Computed values

Calculations on Ga4BP4Sb (R3m) (at 12 GPa) with HSE06 hybrid DFT yield a volume of 18.0 Å³/atom.

With rVV10, we obtain for HgRhNiIn (F-43m) a volume of 17.0 Å³/atom.

With r²SCAN+D3(BJ), we obtain for ScClI2 (Cm) a volume of 41.8 Å³/atom.

With DFT (PBEsol), we obtain for GaAl4P5 (I-4m2) a volume of 20.4 Å³/atom.

Calculations on zinc-blende GaN (F-43m) (-2.4% biaxial strain in the (001) plane) with r2SCAN meta-GGA yield a volume of 11.2 Å³/atom. Experimentally, unstrained GaN (P63mc) has a volume of 11.52 Å³/atom (diffraction).

With DFT (PBEsol), we obtain for V3CrRu4 (Im-3m) a volume of 13.1 Å³/atom.

Calculations on SrCaCdGa (F-43m) with r2SCAN meta-GGA yield a volume of 28.5 Å³/atom.

Calculations on Y3Zn2Ga (P4/mmm) with SevenNet-0 (machine-learned potential) yield a volume of 23.0 Å³/atom.

With r2SCAN meta-GGA, we obtain for Au2Al2STeSe2 (C2) a volume of 24.7 Å³/atom.

Calculations on MnFe2Co3 (P4/mmm) with DFT (PBEsol) yield a volume of 11.1 Å³/atom.

With r2SCAN meta-GGA, we obtain for Hf3TaV2 (P4mm) a volume of 18.6 Å³/atom.

With DFT-LDA, we obtain for cubic perovskite rubidium calcium chloride a volume of 28.5 Å³/atom.

With rVV10, we obtain for Nb2TiSnS8 (P-1) a volume of 21.4 Å³/atom.

Calculations on CsCl-type PdCu with HSE06 hybrid DFT yield a volume of 13.5 Å³/atom. When PdCu (Pm-3m) is measured, the volume is 13.34 Å³/atom (diffraction).

Calculations on K3NaCu2As2 (Pm) with r2SCAN meta-GGA yield a volume of 26.2 Å³/atom.

With rVV10, we obtain for WMo2Se2Te4 (P-6m2) (biaxial ε_∥ = -3%, (0001) plane) a volume of 24.3 Å³/atom.

With DFT-LDA, we obtain for Fe2AlSi (P4/mmm) (-3.6% biaxial strain in the (100) plane) a volume of 10.1 Å³/atom.

With HSE06 hybrid DFT, we obtain for paramontroseite VO2 (Pnma) (-2.4% biaxial strain in the (010) plane) a volume of 10.3 Å³/atom. Experimentally, unstrained VO2 (Pnma) has a volume of 11.21 Å³/atom (diffraction).

Calculations on ScMn2Si2 (I4/mmm) with HSE06 hybrid DFT (remark: doubtful) yield a volume of 16.7 Å³/atom.

With HSE06 hybrid DFT, we obtain for NaSrCaInBr6 (R3) a volume of 35.7 Å³/atom.

With MACE-MPA-0 (machine-learned potential), we obtain for BaSr (Pm-3m) a volume of 58.4 Å³/atom.

Calculations on Sn3ZrS7Te (P3m1) with r²SCAN+D3(BJ) yield a volume of 23.9 Å³/atom.

Calculations on TaV2MoO6 (R3) with DFT (PBEsol) (remark: doubtful: it relaxed to a cell whose proportions differ from the given one's by over 8%) yield a volume of 10.4 Å³/atom.

Calculations on AlPt (P4/mmm) with r²SCAN+rVV10 yield a volume of 14.3 Å³/atom.

With DFT-LDA, we obtain for Cs2PtP2 (Cmcm) a volume of 29.4 Å³/atom.

With PET-OMAD-S (machine-learned potential), we obtain for In5As4Sb (Imm2) a volume of 29.4 Å³/atom.

With r2SCAN meta-GGA, we obtain for Cu2GeS3 (Imm2) (-0.75% uniaxial strain along [010]) a volume of 18.2 Å³/atom.

Calculations on Sn2Ge3S2Se3 (R3m) with MACE-MPA-0 (machine-learned potential) yield a volume of 24.5 Å³/atom.

With r2SCAN meta-GGA, we obtain for GeTiO3 (R-3) a volume of 14.5 Å³/atom.

With r2SCAN meta-GGA, we obtain for Ta5WLi4 (Cmmm) a volume of 17.3 Å³/atom.

With HSEsol+SOC, we obtain for Sc3Zn2Ga (P-3m1) (biaxial ε_∥ = -1.6%, (0001) plane) a volume of 17.7 Å³/atom.

With vdW-DF3-opt1, we obtain for GaPSSe3 (P1) (biaxial ε_∥ = +1%, (001) plane) a volume of 24.6 Å³/atom.